AlGaP2 [P-4m2]; GGA-PBEsol; average volume per atom: 20.3 Å3/atom
cristobalite-type BAsO4 [I-4]; GGA-PBEsol; average volume per atom: 11.6 Å3/atom; vs experiment: volume 11.26 Å³/atom (diffraction)
tetragonal CaCu2Si2 [I4/mmm]; GGA-PBE; average volume per atom: 16.5 Å3/atom; vs experiment: volume 16.32 Å³/atom (diffraction)
zinc-blende ZnSe [F-43m]; PET-OMAD-S (machine-learned potential); average volume per atom: 22.4 Å3/atom; vs experiment: volume 22.55 Å³/atom (diffraction)